Simulation summary

Crystal; Space group; Case; Functional; Computed band gap [eV]; experiment
CdAl2Se4 (cadmium aluminum selenide); P-42m; at the lattice parameters of CuAl2Se4; GGA-PBEsol; 1.93; CdAl2Se4 (I-4): optical gap = 2.95 eV (assuming a direct transition, at room temperature, by optical transmittance and reflectance, on a single crystal)
Ti3TaNi2; Fmm2; at the lattice parameters of Zr3TaNi2; HSEsol; 0.00; -
InGa2N2As; P3m1; -; r²SCAN+D4; 0.00; -
TaNb5Ir2; I4/mmm; -; DFT-LDA; 0.00; -
BaTi2P2; I4/mmm; -; HSE; 0.00; -
Ba2LaNbO6; I4/m; -; WC; 3.12; -
Cs2Rb4OTe2; C2/m; -; r²SCAN; 1.89; -
MgZn2S2Te; Imm2; -2.4% [100] uniaxial strain; DD-r²SCANH; 2.31; -
V2Rh3Ir3; P-6m2; -; LDA (VWN); 0.00; -
Rb2InBiCl6; R3; -; evGW0@r²SCAN; 4.27; -
Sc2Se2Te; Immm; -; DFT-LDA; 0.24; -
3R-Lu2CCl2; -; 1.5 GPa; N12-SX; 1.37; -